compound; space group; system; functional; remark; result; measured
rutile hafnium(IV) oxide(001) surface; #136; thickness t = 8.0 Å; GGA-PBEsol; -; electron affinity (EA) 2.1 eV; HfO2 (phase not stated): electron affinity 2.5 eV
HfTa2C3(10-10) surface; #164; thickness t = 5.5 Å; PET-OMat-S (machine-learned potential); -; surface formation energy 3.4 J/m^2; -
cubic perovskite barium lithium fluoride; -; calcium dopant on a barium site, on 1 of 8 sublattice sites; mBJ; -; "calculated maximum gap around the Fermi energy 8.409 eV; calculated HOMO-LUMO energy gap ΔE_HL 8.409 eV"; undoped LiBaF3 (Pm-3m): band gap 9.8 eV
caesium triiodide; #62; barium dopant on a cesium site, doped with 12.5% barium; revPBE+D3; -; "calculated maximum gap around the Fermi energy 0.725 eV; calculated HOMO-LUMO energy gap ΔE_HL 0.000 eV"; undoped CsI3 (Pnma): band gap 1.79 eV (single crystal)
GaAlP2; P-4m2; Si substituting for Ga, 1 in 8; GGA-PBEsol; doubtful; substitutional energy 1.2 eV; -
TaNb; #221; -; WC; -; "electronic DOS in a window of about ±0.2 eV centered on the Fermi energy 1.448 states/eV per atom; mean Fermi velocity ⟨v_F⟩ 5.439 10⁵ m/s"; -
SnSi2Ge3N8; #6; -; GGA-PBE; doubtful: it includes the strain energy of another functional's geometry; alloy formation enthalpy from the P-6 parent compounds Sn3Ge3N8 and Si3Ge3N8 58.67 meV per atom; -
Al2InGa2P3As2; #8; -; PBE+D3(BJ); doubtful: it includes the strain energy of another functional's geometry; alloy formation enthalpy from the Cm parent compounds In3Ga2P3As2 and Al3Ga2P3As2 4.954 meV per atom; -
zinc-blende gallium monoarsenide(110) surface; #216; thickness t = 16.3 Å; HSE06@PBE; -; calculated minimum direct band gap 1.310 eV; bulk GaAs (F-43m): band gap 1.43 eV (bulk)
scandium orthoniobate; #15; -; MACE-MPA-0 (machine-learned potential); -; B_0 142 GPa; -
corundum-type diindium trioxide(0001) surface; #167; thickness t = 9.8 Å; PET-OMAD-S (machine-learned potential); -; surface formation energy 1.2 J/m^2; -
MgPb(100) surface; #51; thickness t = 13.3 Å; r²SCAN; doubtful: it includes the strain energy of another functional's geometry; surface formation energy 0.4 J/m^2; -
Si2CGe; R3m; (11-20) surface, 5.1 Å film; PBE+D3(BJ); -; electronic DOS in a window of about ±0.2 eV centered on the Fermi energy 0.293 states/eV per atom; -
WC-type molybdenum monocarbide(11-20) surface; -; thickness t = 7.2 Å; GGA-PBEsol; -; work function φ 4.3 eV; MoC (phase not stated): work function 3.8 eV
ZnS; -; (110) film, about 10 Å thick; DFT-LDA; -; electron affinity (EA) 3.9 eV; -
Sn3GeS2Se6; -; atomically thin sheet; PBEsol+D3; -; calculated energy gap 0.5 eV; -
rutile titanium(IV) oxide; #136; chlorine dopant on an oxygen site, on 1 of 16 sublattice sites; PBE+U; -; "calculated maximum gap around the Fermi energy 1.521 eV; calculated HOMO-LUMO energy gap ΔE_HL 0.226 eV"; undoped TiO2 (rutile, P42/mnm): band gap 3.03 eV
CsAgF3(100) surface; #140; thickness t = 9.5 Å; r²SCAN; -; "average nearest-neighbor distance 2.251 Å; extent of the slab's atomic coordinates along the surface normal 8.959 Å; minimum atomic pair distance r_min 2.003 Å"; -
InSb; Cmc21; Ti substituting for In, under +3.6% of biaxial strain in the (11-20) plane, 6.25% Ti; GGA-PBE; -; "unit-cell parameter a 4.564 Å; lattice parameter b 8.365 Å; lattice parameter c 7.946 Å; average distance from the impurity site to the 4 nearest atoms 2.772 Å; ΔV_atom/V_atom -0.650 %"; -
Sc4GaN5; C2/m; (110) surface, 5.9 Å film; GGA-PBEsol; -; "average nearest-neighbor distance 1.995 Å; extent of the slab's atomic coordinates along the surface normal 5.055 Å; minimum atomic pair distance r_min 1.883 Å"; -
TaNbCN; #160; neutral boron in an interstitial position, supercell of 28 atoms; DFT-LDA; -; largest displacement of a host atom 1.438 Å; -
AlBN2(11-20) surface; #156; thickness t = 5.7 Å; DFT-LDA; -; ionization energy 5.4 eV; -
diamond-cubic germanium; #227; -; GGA-PBE; -; unit-cell parameter a 5.766 Å; a = 5.66 Å (diamond, 300 K)
NaBiO2; #141; -; GGA-PBE; -; effective mass of electrons 0.27 m_0; -